DFT results

When LaSF (P4/nmm) is measured, a = 4.02, c = 6.99 Å (PbClF type) and the density is 5.581 g/cm³ (tetragonal PbFCl type, X-ray density). Calculations on PbFCl-type lanthanum fluorosulfide with r2SCAN meta-GGA yield a length of lattice vector a of 4.049 Å, a lattice parameter c of 6.965 Å, a density of 5.524 g/cc, a ⟨dNN⟩ of 2.700 Å and a shortest interatomic distance involving La of 2.582 Å.

Calculations on BaPtZn2Ge [I4mm] with r2SCAN meta-GGA yield a length of lattice vector a of 4.473 Å, a lattice parameter c of 10.57 Å, a density of 8.412 g/cc and a ⟨dNN⟩ of 2.746 Å.

With r2SCAN meta-GGA, we obtain for Ti2CAs [P63/mmc] a length of lattice vector a of 3.202 Å, a lattice parameter c of 11.94 Å, a density of 5.720 g/cc, a ⟨dNN⟩ of 2.281 Å and a shortest interatomic distance involving Ti of 2.170 Å.

Experimentally, YPtSb (F-43m) has a = 6.538 Å (polycrystal, powder X-ray diffraction at room temperature). Calculations on half-Heusler yttrium platinum antimonide with GGA-PBEsol yield a length of lattice vector a of 6.529 Å, a density of 9.685 g/cc and a ⟨dNN⟩ of 2.827 Å.